Simulation summary

When SiO2 (α-quartz, P3121) is measured, the band gap is 8.9 eV. HSE predicts that β-cristobalite SiO$_{2}$ in I$\bar{4}$2d has a calculated energy band gap of 7.71 eV.

r²SCAN+D3(BJ)-ATM+SOC gives TiNb$_{2}$Ga in P4$_{2}$/mmc a density of electronic states g(E) within roughly 0.2 eV on either side of the Fermi level of 1.240 states/eV per atom.

PBE0 predicts that Tl$_{2}$BiOF$_{5}$ in I4mm (in the Cs$_{2}$BiOF$_{5}$ lattice) has a lowest zone-centre optic mode frequency (negative when imaginary) of -50.18 cm-1.

GGA-PBEsol predicts that WCu$_{5}$ in P$\bar{6}$2m (in the WRu$_{5}$ lattice) has a basal-plane ρ$_{e}$-ph at room temperature of 38.16 μΩ·cm, a c-axis electron-phonon resistivity at room temperature of 43.32 μΩ·cm, an electron-phonon coupling constant λ of 0.218 and an electronic mean free path ℓ at room temperature of 6.855 nm.

As measured, unstrained NiFe (alloy, Fm-3m) has an ordered moment of 2.6 μB (for Fe, neutron diffuse scattering). LAK predicts that tetrataenite (NiFe) ((110)-plane biaxial strain: +1%) has a density of electronic states g(E) within roughly 0.2 eV on either side of the Fermi level of 0.672 states/eV per atom, an average v$_{F}$ of 4.521 10⁵ m/s, a spin polarization near the Fermi level of -64.27 %, a maximum site-projected spin moment of 3.084 Bohr magnetons, a total energy per atom referenced to zero strain of 1.112 meV atom⁻¹ and a direction-averaged in-plane stress σ$_{ip}$ (positive for tension) of 1.439 GPa.

OFR2 gives WTi4 in C2/m (on the lattice of WMo4) a density of electronic states g(E) within roughly 0.2 eV on either side of the Fermi level of 1.332 states/eV per atom.

WC gives ordered Mg$_{0.5}$Zn$_{0.5}$O in I4$_{1}$/amd ((001)-plane biaxial strain: -1.5%) a total energy per atom referenced to zero strain of 4.428 meV atom⁻¹ and a direction-averaged in-plane stress σ$_{ip}$ (positive for tension) of -5.253 GPa.

r²SCAN gives SnGeSi2O8 in P2/m a v$_{t}$ (polycrystal) of 5.329 km s⁻¹ and an elastic Debye temperature θ$_{D}$ of 840.9 K.

r²SCAN+D4 predicts that CsCaN$_{3}$O$_{6}$ in R3 (remark: without LO-TO splitting) has a highest optical phonon frequency at Γ of 1383 cm-1.

HSE predicts that MgV$_{2}$O$_{6}$ in C2/m ((001)-plane biaxial strain: -1.6%) (remark: doubtful: this method may have relaxed the cell to another structure than the given one) has a calculated energy band gap of 4.24 eV.

DD-r²SCANH predicts that LiZrRuP in F-43m has a calculated E$_{g}$^dir of 2.424 eV.

PET-OMat-S (machine-learned potential) gives Fe$_{2}$Se$_{3}$ in R$\bar{3}$c an atomic volume of 16.3 Å³/atom.

r²SCAN gives In4AlGaP2As4 in Cm (-0.75% biaxial strain in the (001) plane) a lowest zone-centre optic mode frequency (negative when imaginary) of 45.41 cm-1.

AM05 gives LiAlTe$_{2}$ in I$\bar{4}$2d an atomic volume of 30.1 Å³/atom.

B3LYP predicts that CdB2O4 in Cccm has a bulk elastic modulus of 123 GPa.

rVV10 gives Te$_{2}$SbAsI$_{2}$ in Pm a Γ-point frequency of the computational cell's topmost phonon branch of 182.6 cm-1 and a mixing energy relative to TeAsI and TeSbI in the P21/m structure of 5.641 meV atom⁻¹.